Simulation summary

Formula	Symmetry	Case	Functional	Result	measured
BaLi$_{2}$Pd	R-3m	-	r²SCAN+SOC	E$_{f}$ -0.2 eV/atom	-
β-O$_{5}$V$_{2}$	P2$_{1}$/m	-2.4% biaxial strain in the (001) plane	PET-OMAD-S+D3(BJ) (machine-learned potential)	volume per atom 11 Å³ per atom	unstrained O5V2 (Pmmn): volume 12.80 Å³/atom (292 K, diffraction)